First-principles data

Within r2SCAN meta-GGA, ThFe2GeC in Cmcm is found to have a minimum optical phonon frequency at q = 0 of 87 cm-1 and a maximum zone-center phonon frequency without the nonanalytic correction of 731 cm-1. Within r2SCAN meta-GGA, orthorhombic Zn2In2NbN5 (zinc indium niobium nitride) in Cmc2_1, no. 36 is found to have a volume per atom of 14.1 A^3/atom. tetragonal intermetallic Ni2MnGa in I4/mmm, no. 139 was studied in DFT (PBEsol), where its heat of formation equals -0.27 eV per atom. Experiment gives Ni2MnGa (Fm-3m) a formation enthalpy of -119 kJ/mol (give or take 0.04, by high-temperature direct reaction calorimetry). BiTi2O5 in Pbam was studied in r2SCAN+U+rVV10, where its heat of formation equals -2.69 eV per atom. Within r2SCAN+rVV10, monoclinic ClSV in P2_1/m, no. 11 is found to have an E_exf of 17.0 meV/Å^2. trigonal Mg2ZnO3 (magnesium zinc oxide) in P-3m1, no. 164 was studied in r2SCAN meta-GGA, where its volume per atom equals 9.4 A^3/atom. Within r2SCAN+rVV10, a cubic intermetallic Au2AgPb(111) slab in Fm-3m, no. 225 is found to have an electron work function of 4.50 eV. Within r2SCAN meta-GGA, tetragonal intermetallic FePd2 in I4/mmm, no. 139 is found to have a heat of formation of -0.16 eV per atom. Within r2SCAN meta-GGA, orthorhombic Ga3O4 (gallium oxide) in Pnnm, no. 58 is found to have a volume per atom of 11.4 A^3/atom. rhombohedral CuScO3 (copper scandium oxide) in R3c, no. 161 was studied in r2SCAN meta-GGA, where its calculated density equals 4.99 g/cc, its formation energy with respect to competing phases equals 83 meV atom⁻¹ and its crystal binding energy relative to isolated atoms equals 5.45 eV per atom. Within r2SCAN+rVV10, Si3B10C in Cm is found to have a volume per atom of 9.6 A^3/atom. Within r2SCAN+U, hexagonal BiZnFe11O19 (bismuth zinc iron oxide) in P6_3mc, no. 186 is found to have a net magnetic moment μ of 0.78 μB per atom. Within r2SCAN meta-GGA, hexagonal LaFe4Si2 (lanthanum iron silicide) in P6_3/mmc, no. 194 is found to have a heat of formation of -0.42 eV per atom. Within r2SCAN+rVV10, TlPb2BiO4 in Cmm2 is found to have a volume per atom of 19.9 A^3/atom. monoclinic YSi5 (yttrium silicide) in Pm, no. 6 was studied in r2SCAN meta-GGA, where its heat of formation equals -0.27 eV per atom. Within r2SCAN meta-GGA, trigonal ZnNbN (zinc niobium nitride) in P3m1, no. 156 is found to have a calculated density of 7.47 g/cc, a formation energy with respect to competing phases of 281 meV atom⁻¹, a crystal binding energy relative to isolated atoms of 4.84 eV per atom and a total DOS at the Fermi energy of 0.53 per eV per atom. monoclinic F5Fe3O2 in Cc, no. 9 was studied in r2SCAN+U, where its volume per atom equals 11.2 A^3/atom. Within r2SCAN meta-GGA, monoclinic MoNiIrSi2 (molybdenum nickel iridium silicide) in P2_1/m, no. 11 is found to have a volume per atom of 13.4 A^3/atom. tetragonal YAu3O6 (yttrium gold oxide) in I4_1/a, no. 88 was studied in r2SCAN meta-GGA, where its heat of formation equals -1.12 eV per atom. Within r2SCAN+rVV10, monoclinic AsIrO4 in P2_1/c, no. 14 is found to have a heat of formation of -1.08 eV per atom. a trigonal intermetallic Co2Pd3CuZn6(0001) slab in P-3m1, no. 164 was studied in DFT (PBEsol), where its surface formation energy equals 1.54 J/m^2. Within r2SCAN meta-GGA, orthorhombic Se2SiSr4 in Amm2, no. 38 is found to have a calculated density of 3.91 g/cc, a formation energy with respect to competing phases of 59 meV atom⁻¹, a crystal binding energy relative to isolated atoms of 3.91 eV per atom and a total DOS at the Fermi energy of 0.03 per eV per atom. monoclinic Sc2Au3P4 (scandium gold phosphide) in P2_1/c, no. 14 was studied in r2SCAN+rVV10, where its net magnetic moment μ equals 0.00 μB per atom. Within r2SCAN meta-GGA, rock-salt CTh is found to have a bulk modulus K of 139 GPa. Experiment gives CTh (Fm-3m) a bulk modulus of 147 GPa (for a composition of about CTh₀.₉₅, at 300 K, by x-ray diffraction under pressure, on a powder). Within r2SCAN+rVV10, the (100) surface of Ga2Se2S in Cc (remark: may be polar) is found to have a surface formation energy of 0.65 J/m^2. WNi3P4 in P-6m2 was studied in r2SCAN+rVV10, where its calculated density equals 7.77 g/cc, its formation energy with respect to competing phases equals 220 meV atom⁻¹, its crystal binding energy relative to isolated atoms equals 4.95 eV per atom and its total DOS at the Fermi energy equals 0.50 per eV per atom. monoclinic FMnO4S in C2/c, no. 15 was studied in r2SCAN+U, where its maximum local magnetic moment equals 3.36 μ_B, its μ0M equals 0.00 T and its magnetic energy difference ΔE = E_other − EFM (lowest-energy other order) equals -6 meV per magnetic atom. monoclinic CuPdTe3 (copper palladium telluride) in P2_1/m, no. 11 was studied in r2SCAN+rVV10, where its calculated density equals 7.62 g/cc, its formation energy with respect to competing phases equals 11 meV atom⁻¹, its crystal binding energy relative to isolated atoms equals 3.44 eV per atom and its total DOS at the Fermi energy equals 0.46 per eV per atom. Within r2SCAN meta-GGA, cubic V3Fe8Ni12B6 (vanadium iron nickel boride) in Fm-3m, no. 225 is found to have a maximum local magnetic moment of 2.36 μ_B, a μ0M of 0.69 T and an unsigned degree of spin polarisation at EF of 18 %. rhombohedral Ge3N4 in R-3m, no. 166 was studied in r2SCAN meta-GGA, where its calculated energy gap equals 2.79 eV. ZnGaAsPo in P3m1 was studied in r2SCAN meta-GGA, where its modulus of elasticity in shear equals 29 GPa and its E-modulus equals 73 GPa. Within r2SCAN+U, ZnNiZrO5 in P4/nmm is found to have a volume per atom of 13.6 A^3/atom.